Formula; Symmetry; Functional; Atomic volume [Å^3/atom]; observed
RuMoV2; Fm-3m, #225; DFT (r2SCAN); 13.8; -
Al2NiRu; P4/mmm, #123; DFT (PBEsol); 12.6; -
Cd3GeS4; R3m; DFT (PBE); 20.7; -
OsRu; C2/m, #12; PET-MAD-S 1.6 (machine-learned potential); 13.8; -
ZrTaMo2Si8; C222; DFT (r2SCAN); 14.5; -
Cd6S3TeSe2; P31m, #157; Stillinger-Weber (force field); 27.2; -
Hf3SiO8; Immm, #71; DFT (PBEsol); 11.2; -
AlGa2In2P5; R3m, #160; DFT (PBEsol); 22.2; -
PdCoFe2; Cmcm, #63; EAM (force field); 12.2; -
Ga2AlIn2As5; P1, #1; MACE-MPA-0 (machine-learned potential); 25.9; -
VTa2C3; Immm, #71; DFT (PBEsol); 10.3; -
MoWRe2O12; P4mm, #99; DFT (PBEsol); 13.4; -
InBP2; R3m, #160; DFT (PBE); 18.5; -
collapsed tetragonal CaFe2As2; I4/mmm; PET-OMat-S (machine-learned potential); 16.6; -
VMnB; Fmmm; SevenNet-l3i5 (machine-learned potential); 9.7; -
L11 PtCu; R-3m; CHGNet 0.3.0 (machine-learned potential); 14.0; -
Li2Si2O5; Ccc2; rigid-ion Morse (force field); 11.5; volume 11.23 Å³/atom (293 K, diffraction)
marcasite-type OsP2; Pnnm, #58; PET-OMat-S (machine-learned potential); 15.0; volume 14.64 Å³/atom (diffraction)
Ge3SnSi2N8; P1; PET-MAD-S 1.6 (machine-learned potential); 11.3; -
Si3Ge2Sn; P3m1; PET-OMAD-S (machine-learned potential); 23.1; -
Ga3PAsSb; P3m1, #156; DFT (PBEsol); 23.7; -
SnSi4C5; Imm2, #44; DFT (PBE); 11.5; -
MoZrTe8; P422, #89; DFT (PBEsol); 28.8; -
NbTaCl8; C2, #5; DFT-LDA; 22.4; -